compound; symmetry; method; remark; result; experiment
NaIn3; I4/mmm; r2SCAN+rVV10; -; theoretical bandgap energy 0.0 eV; -
Zr2Ru3PtSi3; Amm2; MACE-MPA-0 (machine-learned potential); without LO-TO splitting; highest Γ-point phonon frequency 375 1/cm; -
CaNiN; P42/mmc; DFT (LDA); -; volume per atom 14 Å³ per atom; volume 14.98 Å³/atom (diffraction)
Cs6OTeS; P3m1; DFT (r2SCAN); -; "mean clamped-ion dielectric constant 3.940; isotropically averaged refractive index n(λ → ∞) 1.985; birefringence (n_e − n_o) 0.008"; -